Computed values

formula; space group; case; observed; method; result
WMoSe4; P-6m2; Se-site Cl (next to 3 Mo), 6.25% Cl-doped; Mo0.5W0.5Se2 (monolayer, P63/mmc): optical gap = 1.57 eV (monolayer, 300 K, photoluminescence); PBE0; "calculated widest gap near the Fermi level 0.593 eV; calculated gap between filled and empty levels 0.000 eV; net spin moment of the cell 1 μB; largest spin moment on one atom 0.283 μB"
BaS2; C2/c; neutral S monovacancy, supercell size: 24 atoms; BaS2 (C2/c): band gap = 2.7 eV (film, 295 K, optical transmission); PBE; "calculated widest gap near the Fermi level 1.542 eV; calculated gap between filled and empty levels 1.542 eV"
Sn2S3Se; P3m1; S-site I (site 3 of 3), 1 in every 12 substituted; -; PBE+D3(BJ); "calculated widest gap near the Fermi level 0.618 eV; calculated gap between filled and empty levels 0.000 eV"
Cd5S2SeTe2; Cm; neutral S monovacancy (site 2 of 2), supercell size: 30 atoms; -; r²SCAN+D4; "calculated widest gap near the Fermi level 0.625 eV; calculated gap between filled and empty levels 0.625 eV"
CsHSO4; P21/c; F substituting for O (site 3 of 4), 1 in 16; -; PBEsol; "calculated widest gap near the Fermi level 3.339 eV; calculated gap between filled and empty levels 1.126 eV"
Al5P3As2; R3m; -; -; PBE0; "calculated widest gap near the Fermi level 2.725 eV; calculated gap between filled and empty levels 2.725 eV"
Ga3AlAs4; I222; Al-site Sn, doped at 1 in 4, biaxially strained by +0.5% in the (100) plane; Ga0.75Al0.25As (alloy, F-43m): band gap = 1.81 eV (film, 300 K, direct, reflectivity); SCAN; "calculated widest gap near the Fermi level 0.679 eV; calculated gap between filled and empty levels 0.000 eV"
Sr2HfO4; P42/ncm; -; -; HSE06@PBE; "calculated widest gap near the Fermi level 5.642 eV; calculated gap between filled and empty levels 5.642 eV"
Li2TaNbO6; R3; -; -; HSE06@PBE; "calculated widest gap near the Fermi level 5.554 eV; calculated gap between filled and empty levels 5.554 eV"
HfSn3C4; P-43m; neutral interstitial O atom, supercell size: 32 atoms; -; HSE06@PBE; "calculated widest gap near the Fermi level 2.113 eV; calculated gap between filled and empty levels 2.113 eV"
Pb2MgS2Se; P-3m1; S-site As, ε_biaxial = +3%, strain plane (0001) in the ordered-cell basis, As doping level 12.5%; -; revPBE; "calculated widest gap near the Fermi level 0.514 eV; calculated gap between filled and empty levels 0.000 eV"
W2S3Se; P3m1; neutral S monovacancy (site 3 of 3), supercell size: 24 atoms; -; LDA; "calculated widest gap near the Fermi level 0.249 eV; calculated gap between filled and empty levels 0.249 eV"
SnGeO4; Pnc2; neutral O monovacancy (next to 2 Ge and 1 Sn), supercell size: 24 atoms; -; HSE06@PBE; "calculated widest gap near the Fermi level 2.171 eV; calculated gap between filled and empty levels 2.171 eV"
In2Ga2P3As; Pm; Ga-site Cd (site 1 of 2), 12.5% Cd-doped; -; PBEsol; "calculated widest gap near the Fermi level 0.532 eV; calculated gap between filled and empty levels 0.000 eV"
Al6P5N; P31m; P-site O (site 1 of 2), 1 in every 15 substituted; -; mBJ; "calculated widest gap near the Fermi level 1.831 eV; calculated gap between filled and empty levels 0.000 eV"
Ge3Si3N8; R3; neutral Ge monovacancy, supercell size: 28 atoms; -; PBE+D3; "calculated widest gap near the Fermi level 2.360 eV; calculated gap between filled and empty levels 0.000 eV"
Sc4InN5; R-3m; -; -; BLYP; "calculated widest gap near the Fermi level 0.600 eV; calculated gap between filled and empty levels 0.600 eV"
Mg5ZnO6; Cmmm; neutral O monovacancy (site 3 of 4), supercell size: 24 atoms; -; HSEsol; "calculated widest gap near the Fermi level 2.536 eV; calculated gap between filled and empty levels 2.536 eV"
InGa3Al2N6; P3m1; neutral N monovacancy (site 1 of 6), supercell size: 36 atoms; -; PBE+D3(BJ); "calculated widest gap near the Fermi level 1.164 eV; calculated gap between filled and empty levels 0.000 eV"
GeSi2N4; I-42d; neutral interstitial H atom, supercell size: 28 atoms; -; r²SCAN; "calculated widest gap near the Fermi level 2.861 eV; calculated gap between filled and empty levels 0.000 eV"
rock-salt MgS; -; S-site Se, 1 in every 27 substituted; -; r²SCAN; "calculated widest gap near the Fermi level 3.393 eV; calculated gap between filled and empty levels 3.393 eV"
MgZnGe2O6; R3; Ge-site Sb (site 1 of 2), 1 in every 8 substituted; -; mBJ; "calculated widest gap near the Fermi level 4.031 eV; calculated gap between filled and empty levels 0.000 eV"
GeSb2S4; R3m; -; -; r²SCAN+rVV10; "calculated widest gap near the Fermi level 0.212 eV; calculated gap between filled and empty levels 0.212 eV"
AgBiMo2O8; I-4; W substituting for Mo (site 1 of 2), 1 in 4; -; PBE; "calculated widest gap near the Fermi level 2.025 eV; calculated gap between filled and empty levels 2.025 eV"
W3MoSe8; Pmm2; neutral antisite Mo on the W sublattice (site 1 of 3), supercell size: 24 atoms; -; HSE06@PBE; "calculated widest gap near the Fermi level 1.254 eV; calculated gap between filled and empty levels 1.254 eV"
Cs2SnBrClI4; I4mm; neutral Sn interstitial, 36-atom cell; -; r²SCAN; "calculated widest gap near the Fermi level 0.812 eV; calculated gap between filled and empty levels 0.000 eV"
MgZnO2; Cmmm; neutral interstitial Mg, supercell size: 32 atoms; Mg0.5Zn0.5O (alloy): band gap = 4.5 eV (film, metastable solid solution); HSE06; "calculated widest gap near the Fermi level 2.050 eV; calculated gap between filled and empty levels 2.050 eV"
Mg6CdO7; R-3m; -; -; mBJ; "calculated widest gap near the Fermi level 4.196 eV; calculated gap between filled and empty levels 4.196 eV"
Mo2SeTe3; P3m1; -; -; HSE06@PBE; "calculated widest gap near the Fermi level 1.018 eV; calculated gap between filled and empty levels 1.018 eV"
BaSrTi2O6; I4mm; -; Ba0.5Sr0.5TiO3 (alloy, Pm-3m): optical gap = 3.05 eV (film, spin-coated at 5500 rpm on Si(100), annealed 850 C, reflectance Tauc plot); HSE06; "calculated widest gap near the Fermi level 3.263 eV; calculated gap between filled and empty levels 3.263 eV"
tetragonal ZrO2; -; Zr-site Hf, 1 in every 8 substituted; undoped ZrO2 (tetragonal, P42/nmc): band gap = 5.8 eV; HSE06@PBE; "calculated widest gap near the Fermi level 6.105 eV; calculated gap between filled and empty levels 6.105 eV"
Hf2ZrTiO8; P-42m; Zr-site La, 1 in every 4 substituted; -; HSEsol; "calculated widest gap near the Fermi level 4.774 eV; calculated gap between filled and empty levels 0.000 eV; net spin moment of the cell 1 μB; largest spin moment on one atom 0.068 μB"